{"formula": "TiNbPd4", "sg": "Cmmm", "xc": "SOGGA", "remark": "doubtful: the cell and its end members may not have kept one structure", "mixing enthalpy with respect to I4/mmm NbPd2 and I4/mmm TiPd2 [meV atom⁻¹]": -13.46}
{"formula": "pyrochlore Ca2Ta2O7", "xc": "r²SCAN+SOC", "mean atomic volume [A^3/atom]": 12.9, "lab value": "volume = 12.67 Å³/atom (diffraction)"}
{"formula": "BaAuSeF", "sg": "P4/nmm", "xc": "SG4", "heat of formation [eV per atom]": -1.89}
{"formula": "ZrV5", "sg": "Cmmm", "xc": "DFT-PBEsol", "minimum optical phonon frequency ω_min at the Γ point (imaginary modes negative) [1/cm]": 52.79}
{"formula": "AgSbS", "sg": "C2/m", "xc": "DFT-PBEsol", "Hill shear modulus [GPa]": 16.07, "modulus of elasticity (Hill average) [GPa]": 42.49, "ν (Hill average)": 0.322, "longitudinal wave speed c_L in a polycrystal [km/s]": 3.094, "transverse elastic wave velocity in the polycrystal [km/s]": 1.587, "θ_D^el [K]": 186.9}
{"formula": "HfGeO4", "sg": "Cmmm", "xc": "rSCAN", "directionally averaged hole effective mass (harmonic mean) [m_0]": 1.668}
{"formula": "Hg3ZnSeTe3", "sg": "R3m", "xc": "PET-OMAD-S (machine-learned potential)", "bulk elastic modulus [GPa]": 45}
{"formula": "MgPtGa3", "sg": "I4mm", "xc": "AM05", "N(E) within ~0.2 eV of E_F [states/eV per atom]": 0.332}